r²SCAN run on As₂Ga₃P [Imm2, No. 44], (010) surface plane, 18.0 Å film finished: CBM depth below vacuum = 4.0 eV
r2SCAN+D3(BJ) run on NbSSe₃W [P3m1, No. 156] finished: lattice parameter a = 3.347 Å, lattice parameter c = 12.75 Å
LAK run on Si₆Sr [Cmcm, No. 63] (remark: doubtful: it includes the strain energy of another functional's geometry) finished: ΔH_f = 0.1 eV per atom
DFT-LDA run on Ge₃HfN₈Sn₄ [Pm, No. 6] finished: ΔH_f = -0.4 eV per atom
GGA-PBEsol run on Co₂Si₂TaTi [Pmn2₁, No. 31], (100) surface plane, 5.5 Å film finished: WF = 4.6 eV
GGA-PBE run on LiN₂NaO₆ [R3̄, No. 148], Zn dopant on a Li site, 1 in 4 finished: ΔE_sub = 3.1 eV
revPBE+D3(BJ) run on S₂SeSn₂Te [P3m1, No. 156], under -0.75% of biaxial strain in the (0001) plane (on the ordered crystal's own axes) finished: average DOS within approximately ±0.4 eV of the Fermi level = 0.278 states/eV per atom
DFT-LDA run on MoN₂Ti₃ [Imm2, No. 44], neutral interstitial B atom, under -3% of biaxial strain in the (001) plane ({001} on the underlying tetragonal axes), 30-atom cell finished: average DOS within approximately ±0.4 eV of the Fermi level = 0.599 states/eV per atom
revPBE run on As₂MgSn [R3m, No. 160], (112̄0) surface plane, 4.3 Å film finished: IP = 5.3 eV
GGA-PBEsol run on CFKO₃Sr [P6̄m2, No. 187], (112̄0) surface plane, 10.5 Å film finished: IP = 5.5 eV
MEAM (force field) run on L11 CuNi, (112̄0) surface plane, 6.2 Å film finished: surface energy = 1.7 J/m^2
BLYP+D3(BJ) run on zinc-blende SeZn [F4̄3m, No. 216], (110) surface plane, 6.0 Å film finished: surface energy = 0.8 J/m^2 [lab value: surface energy = 0.6 J/m² ((110) face, fracture energy, fracture experiments)]
GFN1-xTB (tight binding) run on α-Sn [Fd3̄m, No. 227] finished: V/N = 34 Å³/atom [lab value: volume = 34.19 Å³/atom (diffraction)]
PBEsol+D3 run on willemite-II N₄Si₃ [I4̄3d, No. 220], neutral Si-site vacancy, 28-atom cell finished: total magnetization of the cell = 4 μ_B, maximum local spin moment = 0.610 μ_B
HSEsol run on ordered Sn₀.₂₅Si₀.₇₅ [R3m, No. 160], (112̄0) surface plane, 6.1 Å film, hydrogen-capped finished: calculated min. direct gap = 2.045 eV
GGA-PBEsol run on AlGa₂P₃ [I4̄m2, No. 119], (100) surface plane, 3.9 Å film finished: IP = 5.7 eV
GGA-PBE run on AlFe₂Si [Fm3̄m, No. 225], (110) surface plane, 3.9 Å film (remark: doubtful) finished: average DOS within approximately ±0.2 eV of the Fermi level = 2.174 states/eV per atom
GGA-PBE run on hexagonal B₂Nb, neutral B-site vacancy, 24-atom cell finished: average DOS within approximately ±0.4 eV of the Fermi level = 0.272 states/eV per atom
HSEsol run on CaMgS₂ [R3̄m, No. 166], (101̄0) surface plane, 6.7 Å film finished: calculated band gap = 2.7 eV
GGA-PBEsol run on vacancy-ordered double perovskite Cl₆Cs₂Hf, (111) surface plane, 11.9 Å film finished: CBM depth below vacuum = 2.6 eV
GGA-PBEsol run on ordered Sc₀.₅Al₀.₅N [P3m1, No. 156], neutral N-site vacancy (next to 3 Al and 1 Sc), 36-atom cell, from the pure elements finished: defect formation enthalpy ΔH_f = 4.8 eV
GGA-PBE run on Ba₂CoH₆O₆ [P2₁/c, No. 14], Cr dopant on a Co site, 1 in 4 (remark: doubtful) finished: calculated largest energy gap near the Fermi level = 0.597 eV, calculated HOMO-LUMO gap = 0.315 eV
GGA-PBEsol run on Cl₆Cs₂GeHg [Amm2, No. 38], neutral Hg interstitial, 30-atom cell, from the pure elements finished: defect formation enthalpy ΔH_f = 1.4 eV
RPBE run on graphite (C) [P63/mmc] finished: calculated HOMO-LUMO gap = 0.000 eV